First-principles data

r²SCAN predicts that PbSnSSe (R3̄m, no. 166) has a cell parameter a of 4.240 angstrom, a lattice constant c of 41.55 angstrom, a calculated density of 6.730 g/cm3, a mean nearest-neighbour (NN) spacing of 2.973 angstrom and a minimum interatomic distance of 2.928 angstrom.
r²SCAN predicts that S substituting for Se (next to 1 Se) in LaSe2 (P21/c) (1 in 16) has a cell parameter a of 8.601 angstrom, a lattice parameter b of 4.284 angstrom, a lattice constant c of 8.543 angstrom, a mean dopant–nearest-neighbour distance of 2.316 angstrom and a volumetric strain based on volume per atom of -0.607 %.
r²SCAN gives a Br-on-Cl substitution (6-fold site) in ordered Cs₀.₅Li₀.₅Cl (P4/nmm, no. 129) (1 in 16) a cell parameter a of 4.922 angstrom, a lattice constant c of 9.519 angstrom, a mean dopant–nearest-neighbour distance of 2.514 angstrom and a volumetric strain based on volume per atom of 1.014 %.
r²SCAN predicts that MgLaSc2Pd4 (R-3m) has a cell parameter a of 4.545 angstrom, a lattice constant c of 26.62 angstrom, a calculated density of 7.099 g/cm3, a mean nearest-neighbour (NN) spacing of 2.779 angstrom and a minimum interatomic distance of 2.673 angstrom.
r²SCAN predicts that Ga₅N₂P₂Sb (R3m, no. 160) has a cell parameter a of 3.671 angstrom, a lattice constant c of 46.35 angstrom, a calculated density of 5.160 g/cm3, a mean nearest-neighbour (NN) spacing of 2.154 angstrom and a minimum interatomic distance of 1.914 angstrom.
r2SCAN+D3(BJ) predicts that a Bi-on-Sn substitution (next to 6 S) in ZrSnS₂Te₂ (P3m1, no. 156) (1 in 8) has a cell parameter a of 3.858 angstrom, a lattice constant c of 25.43 angstrom, a mean distance between the dopant and its 6 nearest neighbours of 2.790 angstrom and a volumetric strain based on volume per atom of 0.366 %.
r²SCAN predicts that an Au-on-Hg substitution (site 1 of 2) in AgHgSBr (Pmma, no. 51) (12.5% Au) has a cell parameter a of 10.70 angstrom, a lattice parameter b of 4.488 angstrom, a lattice constant c of 8.929 angstrom, a mean distance between the dopant and its 2 nearest neighbours of 2.301 angstrom and a volumetric strain based on volume per atom of -1.389 %.
r²SCAN predicts that a Li-on-Sn substitution in rock-salt SnSe (Fm3̄m, no. 225) (1 in 16) has a cell parameter a of 5.976 angstrom, a mean distance between the dopant and its 6 nearest neighbours of 2.939 angstrom and a volumetric strain based on volume per atom of -1.181 %.
r²SCAN predicts that Y₄SiSbTe₂ (P2/m, no. 10) has a cell parameter a of 7.494 angstrom, a lattice parameter b of 4.301 angstrom and a lattice constant c of 7.537 angstrom.
r²SCAN predicts that the V-Ir-Ga compound VIrGa (P6̄2m, no. 189) has a cell parameter a of 7.204 angstrom, a lattice constant c of 2.796 angstrom, a calculated density of 12.40 g/cm3, a mean nearest-neighbour (NN) spacing of 2.572 angstrom and a minimum interatomic distance of 2.537 angstrom.
GGA-PBEsol predicts that S substituting for Ni (site 1 of 2) in CaNi4O8 (R-3m) (1 in 8) has a cell parameter a of 5.647 angstrom, a lattice constant c of 16.07 angstrom, a mean distance between the dopant and its 6 nearest neighbours of 1.702 angstrom and a volumetric strain based on volume per atom of -2.714 %.
r²SCAN gives a K-on-Sr substitution in Ba-Sr-Pt-Zn compound BaSrPtZn (R3m, no. 160) (1 in 7) a cell parameter a of 4.474 angstrom, a lattice constant c of 24.65 angstrom, a mean distance between the dopant and its 6 nearest neighbours of 3.432 angstrom and a volumetric strain based on volume per atom of 0.531 %.
GGA-PBEsol predicts that alpha-Co₂Si has a cell parameter a of 4.806 angstrom, a lattice parameter b of 3.670 angstrom, a lattice constant c of 6.974 angstrom, a calculated density of 7.882 g/cm3, a mean nearest-neighbour (NN) spacing of 2.280 angstrom and an average nearest-neighbor distance around Si (CN = 10) of 2.376 angstrom. As measured, it has a = 4.906, b = 3.729, c = 7.09 Å (powder, Guinier X-ray diffraction, on the paper's own axes) and a density of 7.28 g/cm³ (C37).
r²SCAN predicts that the Ti-Co-Al compound Ti₂Co₃Al (Cmmm, no. 65) has a cell parameter a of 4.147 angstrom, a lattice parameter b of 12.44 angstrom and a lattice constant c of 2.953 angstrom.
r²SCAN gives a Bi-on-Ca substitution in calcium palladium fluoride (CaPdF₄) (I4/mcm, no. 140) (1 in 4) a cell parameter a of 5.546 angstrom, a lattice constant c of 10.76 angstrom, a mean distance between the dopant and its 8 nearest neighbours of 2.358 angstrom and a volumetric strain based on volume per atom of 2.831 %.
r²SCAN gives a F-on-O substitution (site 2 of 3) in RbSO₂H (C2/m, no. 12) (1 in 16) a cell parameter a of 10.47 angstrom, a lattice parameter b of 5.879 angstrom, a lattice constant c of 11.95 angstrom, a mean dopant–nearest-neighbour distance of 2.257 angstrom and a volumetric strain based on volume per atom of 2.105 %.